## W2CSi (No. 194)
PBE results
lattice constant a: 3.130 Å
lattice constant c: 12.26 Å

## YScAlN3 (No. 6)
PBE results
lattice constant a: 5.645 Å
lattice constant b: 3.180 Å
lattice constant c: 7.876 Å

## SnSi5C6 (No. 157)
PBE results
lattice constant a: 5.500 Å
lattice constant c: 5.208 Å
density: 4.030 g/cm³
mean distance to the nearest neighbour: 1.918 Å
shortest distance between two atoms: 1.871 Å

## InGaAlAs3 (No. 25)
PBEsol results
lattice constant a: 4.105 Å
lattice constant b: 12.33 Å
lattice constant c: 5.802 Å

## CuAu-ordered Ga2AsSb (P-4m2)
r²SCAN results
lattice constant a: 4.174 Å
lattice constant c: 5.903 Å

## beta-indium(II) selenide
PBE+D3(BJ) results
lattice constant a: 4.020 Å
lattice constant c: 16.71 Å
density: 5.504 g/cm³
mean distance to the nearest neighbour: 2.655 Å
mean spacing of the layers: 8.355 Å
measured: a = 4, c = 16.62 Å (powder, X-ray diffraction), density = 5.55 g/cm³ (hexagonal)

## 2H-stannic sulfide
PBE+D3(BJ) results
lattice constant a: 3.664 Å
lattice constant c: 5.788 Å
density: 4.512 g/cm³
mean distance to the nearest neighbour: 2.580 Å
mean spacing of the layers: 5.788 Å
measured: a = 3.639, c = 5.884 Å (CdI2 type), density = 4.49 g/cm³

## Si4C3Ge (Amm2)
r²SCAN results
lattice constant a: 3.207 Å
lattice constant b: 6.663 Å
lattice constant c: 9.443 Å

## MgCdS2 (No. 166), In at the Cd position, 1 in 7
r²SCAN results
lattice constant a: 3.777 Å
lattice constant c: 18.56 Å
mean distance from the doped site to its 6 nearest neighbours: 2.723 Å
change in volume per atom: 0.649 %

## SiGe (No. 156)
PBEsol results
lattice constant a: 3.933 Å
lattice constant c: 19.21 Å

## chalcopyrite zinc tin diphosphide (No. 122), Au at the Zn position, 1 in 8
LDA results
lattice constant a: 5.560 Å
lattice constant c: 11.25 Å
mean distance from the doped site to its 4 nearest neighbours: 2.387 Å
change in volume per atom: 0.518 %

## CuPt-ordered InAlP2, Si at the In position, 1 in 7
PBE results
lattice constant a: 4.001 Å
lattice constant c: 19.84 Å
mean distance from the doped site to its 4 nearest neighbours: 2.301 Å
change in volume per atom: -2.601 %

## zinc-blende SiSn
PBE results
lattice constant a: 6.068 Å
density: 4.364 g/cm³
mean distance to the nearest neighbour: 2.627 Å
mean distance from Sn to its 4 nearest neighbours: 2.627 Å

## In2BrI (No. 38)
PBE results
lattice constant a: 4.830 Å
lattice constant b: 4.786 Å
lattice constant c: 12.78 Å

## R-Nb2O5 (C2/m), Zr substituting for Nb, 1 in 8
PBEsol results
lattice constant a: 13.03 Å
lattice constant b: 3.845 Å
lattice constant c: 3.922 Å
mean distance from the doped site to its 6 nearest neighbours: 2.081 Å
change in volume per atom: 1.180 %

## InAlBAs3 (P3m1)
PBE results
lattice constant a: 3.938 Å
lattice constant c: 9.900 Å